First-principles data

1. 4H-SiC, shear strain of +3% between the [0001] and [1-100] directions: HSE06+BSE index of refraction n at a wavelength of 589 nm accounting for electron-hole attraction 2.662 [measured: unstrained SiC (4H, P63mc): refractive index = 2.698 (at 498 nm)]
2. MoPtSe$_4$ in No. 187: rVV10 lowest zone-center optical phonon frequency (negative if imaginary) 19.43 cm-1
3. AgCuBi$_2$S$_2$Te$_2$ in No. 5: r2SCAN+D4 formation enthalpy -0.16 eV per atom
4. Y4N2O3 in C2/m: MACE-MPA-0 (machine-learned potential) (remark: without LO-TO splitting) highest Γ-point phonon frequency 662 cm-1
5. Hf$_3$VO$_8$ in No. 71: DFT-LDA total magnetic moment per atom 0.08 Bohr magnetons per atom
6. BaCaLi2P2 in P-3m1: PET-MAD-S 1.6 (machine-learned potential) (remark: without LO-TO splitting) highest Γ-point phonon frequency 407 cm-1
7. W$_3$Rh$_5$ in No. 38: DFT-LDA electronic DOS in a window of about ±0.2 eV centered on the Fermi energy 0.805 states/eV per atom
8. Si7C in Cm: r²SCAN lattice constant a 13.63 angstrom, unit-cell edge length b 3.634 angstrom, lattice constant c 6.329 angstrom, theoretical density 2.491 g/cm^3, mean nearest-neighbor separation 2.142 angstrom, β angle of the conventional unit cell 117.4 degrees
9. Mg$_3$RhAg$_2$ in No. 123: optPBE-vdW electronic DOS in a window of about ±0.2 eV centered on the Fermi energy 0.306 states/eV per atom
10. SrSnO$_3$ in No. 148: optB88-vdW calculated band-gap energy 2.71 eV [measured: SrSnO3 (Pnma): optical gap = 4.1 eV (roughly, an indirect gap, at an unstated temperature)]
11. ZnZr$_3$ in No. 59, keeping the MgZr$_3$ lattice: GGA-PBEsol dimensionless electron–phonon coupling λ$_{el}$-ph 0.701, electron mean free path (EMFP) at 300 K 1.670 nm
12. ordered Mg$_{0.75}$Zn$_{0.25}$O in No. 47, uniaxially strained by -1% along [010]: HSE06+BSE index of refraction n at a wavelength of 589 nm accounting for electron-hole attraction 1.910
13. Sr$_2$Pt$_2$InSi in No. 99: vdW-DF2 formation enthalpy -0.69 eV per atom
14. Sr$_2$CaAl in No. 99: HSE lowest zone-center optical phonon frequency (negative if imaginary) 58.58 cm-1
15. FrCsAgAlCl$_6$ in No. 216: r²SCAN (remark: without LO-TO splitting) highest Γ-point phonon frequency 303 cm-1
16. BaZnAsH in No. 129: TASK average electron effective mass 0.22 m_0
17. C15b MgSnCu$_4$: WC electronic DOS in a window of about ±0.2 eV centered on the Fermi energy 0.149 states/eV per atom
18. FrScTe$_2$ in No. 194: PET-MAD-S 1.6 (machine-learned potential) lowest zone-center optical phonon frequency (negative if imaginary) 27.23 cm-1
19. LiZrRhSn in No. 216, -1.5% isotropic strain within the (001) plane: GW (G0W0 from HSE06) calculated direct band gap 2.233 eV
20. TiPtGe in No. 186: r²SCAN (remark: doubtful) intrinsic resistivity at 300 K 58.5 uOhm cm [measured: TiPtGe (Pnma): resistivity = 1085 μΩ cm (polycrystal, 300 K, four-probe)]
21. MgZrIrIn in No. 216, +3% isotropic strain within the (001) plane: LAK average volume per atom 19.0 Å3/atom
22. Co$_5$NiPt$_3$ in No. 157: r²SCAN total magnetic moment per atom 1.22 Bohr magnetons per atom
23. SrCaPt2Ge6 in Amm2, on the lattice of BaSrPt2Ge6: HISS calculated band-gap energy 0.00 eV
24. Sn5GeSi4 in Imm2: HISS (remark: doubtful) average electron effective mass 0.25 m_0
25. TiGaB in No. 187, +1% isotropic strain within the (0001) plane: r²SCAN average volume per atom 12.3 Å3/atom
26. Ag$_2$Au$_3$Zn in No. 123: optB86b-vdW average volume per atom 16.8 Å3/atom
27. InGaS2 in I4/mcm: DFT-LDA (remark: doubtful) lowest zone-center optical phonon frequency (negative if imaginary) -58.77 cm-1
28. NaRhF6 in R-3, -0.8% biaxial strain parallel to (0001): r²SCAN average volume per atom 13.9 Å3/atom
29. WFeCoSi in No. 216: HSE K$_0$ 245 GPa
30. Ti2PdAu3 in P4mm: GGA-PBEsol K$_0$ 183 GPa
31. Ba$_2$MnO$_3$ in No. 71: GGA-PBEsol electronic DOS in a window of about ±0.2 eV centered on the Fermi energy 0.190 states/eV per atom, spin polarisation near the Fermi level -10.44 %, arithmetic mean of the Voigt and Reuss shear moduli 43.68 GPa, VRH Young's modulus 112.7 GPa, maximum local spin moment 2.830 μB, isotropic Poisson ratio (VRH) 0.290
32. ordered Sn$_{0.5}$Ge$_{3.5}$C in No. 119, -1% isotropic strain within the (100) plane: r²SCAN lowest zone-center optical phonon frequency (negative if imaginary) 35.92 cm-1